Calculations on AlPS4 [I222] (+1.6% biaxial strain in the (001) plane) with rev-vdW-DF2 (remark: without LO-TO splitting) yield a highest zone-center phonon frequency of 556 cm⁻¹.

Calculations on Ni3PtGe4 [Pm, No. 6] with PET-OMat-S (machine-learned potential) yield a lowest optical phonon at the zone centre (negative if imaginary) of 78.89 cm⁻¹.

Calculations on Sc4ZnCdO8 [F-43m, No. 216] (applied [110]–[001] shear of +3%) with DFT (r2SCAN) yield a mean electron effective mass of 0.41 electron masses.

Calculations on wurtzite GaAs [P63mc] with DFT-PBE (remark: without LO-TO splitting) yield a highest zone-center phonon frequency of 258 cm⁻¹. In experiments on GaAs (P63mc), the highest zone-centre phonon is 267 cm⁻¹ (nanostructure, Raman scattering at room temperature).

With DFT-PBE, we obtain for SbO2 (antimony tetroxide) [Fm-3m, No. 225] a formation energy of -0.81 eV per atom. Experimentally, Sb2O4 (phase not stated) has a formation enthalpy of -908 kJ/mol (298 K).

With DFT-PBE, we obtain for MnZrO3 [R-3] (+0.8% uniaxial strain along [1-100]) a theoretical smallest direct gap of 2.120 eV.

Calculations on SnGe3Cl8 [P-6m2, No. 187] with rev-vdW-DF2 yield a density of 3.009 g/cm³, a mean distance to the nearest neighbour of 2.758 Å, a lattice constant a of 3.782 Å, a lattice constant c of 27.63 Å and a mean distance from the Cl site to its 3 nearest neighbours of 2.758 Å.

With EDIP (force field), we obtain for hexagonal diamond Si [P63/mmc] an energy relative to the I-43m structure of -180.8 meV/atom.

With DFT (LDA), we obtain for Hf2GeSiO8 [Cmm2] a theoretical smallest direct gap of 2.609 eV.

With PBE+D3, we obtain for Ga2PAs [P3m1, No. 156] (remark: without LO-TO splitting) a highest zone-center phonon frequency of 351 cm⁻¹.

With PET-OMat-S (machine-learned potential), we obtain for ferroelectric cesium dihydrogen phosphate (-1.6% equibiaxial strain in (001)) an energy relative to the unstrained cell of 1.492 meV/atom and a mean in-plane stress, positive in tension of -0.998 GPa.

With hybrid DFT (HSE06), we obtain for TiZrHf2O8 [P-42m, No. 111] (-0.75% equibiaxial strain in (001)) a theoretical band gap of 5.16 eV.

Calculations on InNaO [P4/mmm] (+0.75% biaxial strain in the (001) plane) with DFT-PBE yield a lattice constant a of 3.442 Å, a lattice constant c of 4.506 Å, a density of 4.784 g/cm³, a mean distance to the nearest neighbour of 2.313 Å, a shortest distance from O to its first shell of neighbours of 2.253 Å and a longest distance from O to its first shell of neighbours of 2.434 Å.

With DFT-PBE, we obtain for TaNO [C2/m] (+1.5% shear strain between [001] and [010]) an energy relative to the unstrained cell of 0.583 meV/atom and a shear stress of 0.899 GPa.

Calculations on V2S5 [I4/mmm] with DFT-PBEsol yield a density of states within about 0.2 eV of the Fermi level of 0.672 states/eV per atom.

With DFT (LDA), we obtain for InTe (indium monotelluride) [R3m, No. 160] an elastic constant C33 of 35.95 GPa, an elastic constant C44 of 12.14 GPa and a Poisson's ratio (Hill average) of 0.273.